First-principles data

As measured, Ti5Ge3 (P63/mcm) has a volume of 16.06 Å³/atom (diffraction).
Q: What does DFT-PBEsol give for Ti5Ge3 (space group P63/mcm)?
A: The volume is 15.7 Å³/atom.

Q: What does DFT (LDA) give for Cr2CN (space group R-3m) (spins alternating (11-20) planes)?
A: The volume is 8.1 Å³/atom.

Task: estimate the MACE-MPA-0 (machine-learned potential) result for monoclinic SnSi3O8 (space group P2/m, no. 10) (+1.6% biaxial strain in the (001) plane).
Answer: E_strained − E_unstrained 6.291 meV per atom and mean biaxial stress (tension positive) 6.821 GPa

Q: What does PBE0@PBE give for orthorhombic Sn2MgO4 (space group Imma, no. 74)?
A: The computed E_g (direct) is 2.953 eV.

Q: What does PET-OMat-S (machine-learned potential) give for tetragonal TlZn2Mn3 (space group P4/mmm, no. 123)?
A: The lowest ω_opt(Γ) (< 0 if imaginary) is 56.52 cm^-1.

Task: estimate the DFT-PBE result for Pb2HfSnO6 (space group P4/mmm).
Answer: volume 14.2 Å³/atom

Q: What does DFT-PBE give for monoclinic Li2TeO3 (space group Cc, no. 9) (-0.5% biaxial strain in the (100) plane)?
A: The electron effective mass m* is 1.05 m_e.

Experimentally, unstrained TiO2 (rutile, P42/mnm) has a band gap of 3.0 eV.
Task: estimate the HSEsol result for rutile (TiO2) (-3% biaxial strain in the (001) plane).
Answer: computed band gap 3.36 eV

Task: estimate the r2SCAN0 result for monoclinic GeSi2O6 (space group C2, no. 5).
Answer: computed band gap 7.90 eV

Q: What does DFT (LDA) give for a sheet of NiBr2 (on the lattice of NiCl2)?
A: The E_vac − E_CBM is 5.17 eV.

Q: What does PET-OMat-S+D3(BJ) (machine-learned potential) give for ScCl3 (space group R-3) (+3% biaxial strain in the (0001) plane)?
A: The E_strained − E_unstrained is 8.179 meV per atom and the mean biaxial stress (tension positive) is 1.615 GPa.

Task: estimate the SevenNet-l3i5 (machine-learned potential) result for hexagonal RbC8 (space group P6/mmm, no. 191) (+2% uniaxial strain along [0001], other dimensions held).
Answer: E_strained − E_unstrained 0.532 meV per atom and σ (uniaxial, tension positive) 0.582 GPa

Q: What does PET-OMat-S (machine-learned potential) give for ZnMnSSe (space group R3m) (remark: not the ground state)?
A: The E_form is -0.45 eV per atom.

Task: estimate the TPSS result for cubic TiZrBa2O6 (space group Fm-3m, no. 225) (-1.5% uniaxial strain along [111]) (remark: doubtful: the result may have an error that comes from the set-up or the analysis).
Answer: electron effective mass m* 0.60 m_e

Task: estimate the rev-vdW-DF2 result for Sn4TiS2Se8 (space group P-3m1) (at 6 GPa).
Answer: mean density of states in a window of roughly ±0.4 eV centred on E_F 0.184 states/eV per atom

Task: estimate the HSEsol result for MnTe (space group P63/mmc) (-1% uniaxial strain along [11-20]) (remark: not the ground state).
Answer: net magnetization 2.31 μB/atom